First-principles data

Formula & Symmetry & Case & Theory & Remark & Result & observed \\
\hline
Ag3Sb & Pmm2 & - & LDA & - & average DOS within approximately ±0.4 eV of the Fermi level 0.267 states/eV per atom & - \\
BiSb3Se6 & Cm & Mg substituting for Sb (site 1 of 3), 1 in 9 & r2SCAN & doubtful: it includes the strain energy of another functional's geometry & energy of substitution -2.00 eV & - \\
Mg6HgSn & #123 & V_Sn⁰, simulation box of 32 atoms & PBE & - & average DOS within approximately ±0.4 eV of the Fermi level 0.396 states/eV per atom & - \\
ordered Si1.5Ge0.5C & #9 & (010)-oriented surface, 10.1 Å thick & rSCAN & - & ionisation energy 5.03 eV & - \\
BeZn2S2Te & #44 & (010)-oriented surface, 3.9 Å thick & PBE & - & computed band gap 1.86 eV & - \\
2H ε-GaSe & - & free-standing 2D crystal, 2-layer slab & PBE+D3(BJ) & - & cleavage energy Ecl 0.30 J m⁻² & - \\
ordered W0.5Mo0.5S2 & #187 & (0001) biaxial strain, ε∥ = -3% & HSEsol & - & computed largest Eg near the Fermi energy 1.394 eV; computed energy of the lowest unoccupied state relative to the highest occupied state 1.394 eV & unstrained W0.5Mo0.5S2 (alloy, P63/mmc): band gap 1.4 eV (photoluminescence at ambient conditions) \\
ZrIr3 & - & (111)-oriented film, ≈9 Å thick, Ir → Al substitution at the outermost Ir sites & PBE & - & mean nearest-neighbour distance 2.716 angstrom; distance between the outermost atomic planes 6.937 angstrom; substituent–host nearest-neighbor distance in the film 2.766 angstrom & - \\